Q: What does r²SCANh give for rhombohedral KIO3 (R3m)?
A: The unit-cell parameter a is 6.250 angstrom and the cell length c is 7.908 angstrom.

Q: What does MS2 give for scheelite-type ZrGeO4?
A: The unit-cell parameter a is 4.870 angstrom and the cell length c is 10.585 angstrom.
Experiment gives it a = 4.87, c = 10.57 Å (scheelite type).

Task: estimate the r²SCAN+D3 result for Cd1 Cu2 S4 Si1 (Pmn2_1).
Answer: unit-cell parameter a 7.569 angstrom, b 6.397 angstrom and cell length c 6.208 angstrom
Measurements on it find a = 7.6, b = 6.48, c = 6.25 Å (diffraction, on the paper's own axes).

Task: estimate the AM05 result for Co1 F3 Rb1 (Pm-3m).
Answer: unit-cell parameter a 4.104 angstrom
When Co1 F3 Rb1 (Pm-3m) is measured, a = 4.138 Å (cubic perovskite, 298 K).

Q: What does r²SCAN give for B2 LaMg (Pm-3m)?
A: The unit-cell parameter a is 3.978 angstrom.
In experiments on it, a = 3.973 Å (CsCl type).

Q: What does r²SCAN give for C15 CeAl2?
A: The unit-cell parameter a is 7.990 angstrom.
When it is measured, a = 8.09 Å (powder).

Q: What does DFT-LDA give for spinel Ni3S4?
A: The unit-cell parameter a is 9.221 angstrom.
Experimentally, Ni3S4 (Fd-3m) has a = 9.489 Å (spinel).

Q: What does optB86b-vdW give for hexagonal LuMnO3 (P6_3cm)?
A: The unit-cell parameter a is 5.994 angstrom and the cell length c is 11.446 angstrom.
In experiments on it, a = 6.035, c = 11.36 Å (hexagonal, LuMnO3 type, prepared at 1400 °C, air-quenched).

Q: What does MS2 give for Li4GeS4 (Pnma)?
A: The unit-cell parameter a is 13.940 angstrom, the b is 7.700 angstrom and the cell length c is 6.146 angstrom.
As measured, it has a = 14.034, b = 7.755, c = 6.15 Å (diffraction, on the paper's own axes).

Q: What does rev-vdW-DF2 give for Pd2ZrGa (Fm-3m)?
A: The unit-cell parameter a is 6.421 angstrom.
In the lab, it shows a = 6.375 Å (polycrystal, powder XRD).

Task: estimate the GGA-PBEsol result for Fe2BP3O12 (P63/m).
Answer: unit-cell parameter a 8.056 angstrom and cell length c 7.439 angstrom
In experiments on it, a = 8.031, c = 7.409 Å (hexagonal).

Q: What does GGA-PBE give for La1 Rh1 (Cmcm)?
A: The unit-cell parameter a is 3.996 angstrom, the b is 11.417 angstrom and the cell length c is 4.194 angstrom.